First-principles data

Q: What does GFN1-xTB (tight binding) give for Ge3 Si1 (P-4m2, #115) (-1% uniaxial strain along [001])?
A: The lowest zone-centre optic mode frequency (negative when imaginary) is 68.70 cm⁻¹.

Task: estimate the DFT (PBEsol) result for Ga2 Pd1 Pt1 (P4/mmm, #123) (on the lattice of PtNiGa2).
Answer: lowest zone-centre optic mode frequency (negative when imaginary) 84.95 cm⁻¹

Q: What does CHGNet 0.3.0 (machine-learned potential) give for Al1 N5 Sc4 (I4/mmm, #139)?
A: The lowest zone-centre optic mode frequency (negative when imaginary) is -210.9 cm⁻¹.

Q: What does DFT (PBEsol) give for Al2 Ga1 N4 Sc1 (Pm, #6)?
A: The lowest zone-centre optic mode frequency (negative when imaginary) is 144.0 cm⁻¹, the one-third of the trace of the high-frequency dielectric tensor is 5.577 and the long-wavelength refractive index n_∞ averaged over polarisation directions is 2.362.

Task: estimate the DFT (PBE) result for Al1 Ga1 N2 (P3m1, #156).
Answer: lowest zone-centre optic mode frequency (negative when imaginary) 182.8 cm⁻¹, one-third of the trace of the high-frequency dielectric tensor 5.160, long-wavelength refractive index n_∞ averaged over polarisation directions 2.272 and birefringence Δn (n_e − n_o) 0.040
In the lab, Al0.5Ga0.5N (alloy, P63mc) shows an electronic permittivity of 4.4 (film, in the basal plane, infrared ellipsometry).

Task: estimate the DFT-LDA result for a sheet of WMoS4 (+1.5% biaxial strain in its plane).
Answer: lowest zone-centre optic mode frequency (negative when imaginary) 140.9 cm⁻¹

Task: estimate the rigid-ion Morse (force field) result for SnGe2O6 (C2/c) (+1% biaxial strain in the (001) plane, other dimensions held).
Answer: lowest zone-centre optic mode frequency (negative when imaginary) 107.6 cm⁻¹

Task: estimate the CHGNet 0.3.0 (machine-learned potential) result for PZT 50/50 (P4/mmm, #123) (at 5 GPa).
Answer: lowest zone-centre optic mode frequency (negative when imaginary) -257.6 cm⁻¹

Q: What does PET-OMat-S+D3(BJ) (machine-learned potential) give for Ga1 O6 Sr2 V1 (Fm-3m, #225)?
A: The lowest zone-centre optic mode frequency (negative when imaginary) is -59.54 cm⁻¹.

Q: What does AM05 give for AlPO4 (I-4) (+1.2% uniaxial strain along [110])?
A: The lowest zone-centre optic mode frequency (negative when imaginary) is 133.9 cm⁻¹.

Task: estimate the r2SCAN meta-GGA result for Al1 N2 Y1 (P4/mmm, #123).
Answer: lowest zone-centre optic mode frequency (negative when imaginary) -324.9 cm⁻¹

Q: What does DFT (PBEsol) give for Ge1 Si1 (Cm, #8) (at 0.5 GPa)?
A: The lowest zone-centre optic mode frequency (negative when imaginary) is 85.26 cm⁻¹.